{"formula": "Ga7 Ge2", "sg": "Cmce, #64", "xc": "r2SCAN", "volume [Å³/atom]": 20}
{"formula": "Co6 La12 Ti1", "sg": "Cm, #8", "xc": "r2SCAN", "volume [Å³/atom]": 28}
{"formula": "Cu1 Fe1 O2", "sg": "Pc, #7", "xc": "r2SCAN+U", "volume [Å³/atom]": 14, "experiment": "Cu1 Fe1 O2 (R-3m): volume = 11.41 Å³/atom (diffraction)"}
{"formula": "S3 Sn1", "sg": "P-1, #2", "xc": "r2SCAN+rVV10", "volume [Å³/atom]": 25}
{"formula": "Au1 Se3 W1", "sg": "P-1, #2", "case": "spin-unpolarized", "xc": "r2SCAN+rVV10", "volume [Å³/atom]": 23}
{"formula": "ZrSiTe4", "sg": "Cmc21", "xc": "r2SCAN+rVV10", "volume [Å³/atom]": 29}
{"formula": "Sc1 Si3 Y3", "sg": "P63/mcm, #193", "xc": "r2SCAN", "volume [Å³/atom]": 26}
{"formula": "B2 O7 Sb2 Sr1", "sg": "R32, #155", "xc": "r2SCAN", "volume [Å³/atom]": 13}